Computed values

Q: What does SevenNet-0 (machine-learned potential) give for HfTiCu2Ge2 (space group I4mm, tetragonal) ((110) plane strained biaxially by +2.4%)?
A: The mean atomic volume is 16 Å³/atom.

Task: estimate the PET-OMAD-S (machine-learned potential) result for Ga3Al2As5 (space group Imm2).
Answer: mean atomic volume 23 Å³/atom

Task: estimate the GGA-PBE result for 1T-PdTe2 (at 8 GPa).
Answer: mean atomic volume 23 Å³/atom
When PdTe2 (P-3m1) at ambient pressure is measured, the volume is 23.90 Å³/atom (113 K, diffraction).

Task: estimate the GGA-PBE result for TiVC2 (space group R-3m, rhombohedral).
Answer: mean atomic volume 10 Å³/atom

Task: estimate the GGA-PBEsol result for Ba2CaWS6 (space group I4/m, tetragonal).
Answer: mean atomic volume 24 Å³/atom

Task: estimate the GGA-PBEsol result for SrInCrO4 (space group I4mm) (remark: not the ground state).
Answer: mean atomic volume 12 Å³/atom

Task: estimate the PET-OMAD-S (machine-learned potential) result for SrZnTe2 (space group P3m1) (at 0.5 GPa).
Answer: mean atomic volume 37 Å³/atom

Q: What does GFN1-xTB (tight binding) give for TiS (space group P-6m2, hexagonal) (ε_[0001] = +2%, uniaxial)?
A: The mean atomic volume is 16 Å³/atom.
Experimentally, unstrained TiS (R-3m) has a volume of 14.86 Å³/atom (diffraction).

Task: estimate the GFN1-xTB (tight binding) result for In2Ga5As7 (space group R3m) (+1% biaxial strain in the (0001) plane).
Answer: mean atomic volume 25 Å³/atom

Q: What does PBE+D3(BJ) give for NbMo3Se8 (space group Pmm2) (-2.25% biaxial strain in the (001) plane)?
A: The mean atomic volume is 19 Å³/atom.

Task: estimate the GGA-PBEsol result for MgGeSi2O7 (space group C2, monoclinic).
Answer: mean atomic volume 10 Å³/atom

Task: estimate the GGA-PBE result for Sr2TiBiSe6 (space group P4/mmm, tetragonal).
Answer: mean atomic volume 30 Å³/atom

Q: What does PET-OMat-S (machine-learned potential) give for Li2AuSn (space group F-43m, cubic) (at 3 GPa)?
A: The mean atomic volume is 17 Å³/atom.
Measurements on Li2AuSn (F-43m) at ambient pressure find a volume of 16.68 Å³/atom (diffraction).

Q: What does r²SCAN give for AlB2N3 (space group Cmc2_1, orthorhombic) (at 16 GPa)?
A: The mean atomic volume is 7 Å³/atom.

Task: estimate the PBE+D3(BJ) result for W2ZrS6 (space group P3m1) (-0.5% biaxial strain in the (0001) plane).
Answer: mean atomic volume 18 Å³/atom

Q: What does GGA-PBE give for In6GaPAs6 (space group Imm2, orthorhombic)?
A: The mean atomic volume is 28 Å³/atom.